Calculated properties

When GaSb (F-43m) is measured, the highest zone-centre phonon is 226 cm⁻¹ (by Raman scattering, on a bulk sample). With DFT-PBE, we obtain for wurtzite gallium(III) antimonide in #186 (remark: without LO-TO splitting) a highest zone-center phonon of 213 cm⁻¹.

Measurements on unstrained CaF2 (fluorite, Fm-3m) find a highest zone-centre phonon of 323 cm⁻¹ (single crystal, 300 K, Raman spectroscopy). With DFT-PBEsol, we obtain for calcium difluoride (CaF2) in #225 (+3% [001] uniaxial strain, lateral dimensions fixed) (remark: without LO-TO splitting) a highest zone-center phonon of 314 cm⁻¹.

Calculations on a two-dimensional (2D) nanosheet of WMoS4 with DFT-PBEsol (remark: without LO-TO splitting) yield a highest zone-center phonon of 460 cm⁻¹.

Calculations on Ag3Zn in #221 with PET-OMat-S (machine-learned potential) (remark: without LO-TO splitting) yield a highest zone-center phonon of 160 cm⁻¹.

Calculations on ScAlN2 in C2/m with DFT (r2SCAN) (remark: without LO-TO splitting) yield a highest zone-center phonon of 784 cm⁻¹.

Calculations on MgZnO2 in #187 (+1.6% [0001] uniaxial strain, lateral dimensions fixed) with rigid-ion Morse (force field) (remark: without LO-TO splitting) yield a highest zone-center phonon of 606 cm⁻¹.

Calculations on K4ZnBiAs in #160 (biaxial ε∥ = +0.5%, (10-10) plane) with PET-OMAD-S (machine-learned potential) (remark: without LO-TO splitting) yield a highest zone-center phonon of 300 cm⁻¹.

Calculations on CdBe4SSe4 in #44 with PET-MAD-S 1.6 (machine-learned potential) (remark: without LO-TO splitting) yield a highest zone-center phonon of 561 cm⁻¹.